Computed values

Q: What does PBE0-1/3 give for CaCdO2 [P4/nmm]?
A: The calculated energy band gap is 3.89 eV.
Experiment gives Cd0.5Ca0.5O (alloy, Fm-3m) an optical gap of 2.83 eV.

Task: estimate the PET-MAD-S 1.6 (machine-learned potential) result for In4NPSb2 [R3m].
Answer: bulk modulus B0 55 GPa

Task: estimate the N12 result for C6H7N3O3 [P21/c] (ε_biax = +0.8% in the (001) plane) (remark: doubtful).
Answer: hole conductivity effective mass (directional harmonic mean) 5.629 m₀

Q: What does HSE06 give for K3Ag3SbAs [R3m] (under 4.5 GPa pressure)?
A: The V/N is 26.2 Å³/atom.

Q: What does BEEF-vdW give for In2PbC [P63/mmc] (remark: without LO-TO splitting)?
A: The maximum zone-center phonon frequency (no LO-TO splitting) is 306 cm^-1.

Task: estimate the PBEsol result for CaPb2Ti3O9 [Cmmm] (under 4.5 GPa pressure).
Answer: calculated energy band gap 1.70 eV

Task: estimate the PBEsol result for Mn2Fe5Pt [P4mm].
Answer: a-axis lattice constant 2.823 angstrom, c 11.71 angstrom, crystal density 10.39 g/cm3 and mean nearest-neighbour (NN) spacing 2.447 angstrom

Task: estimate the optB88-vdW result for TiInBr6 [R-3].
Answer: heat of formation -1.40 eV per atom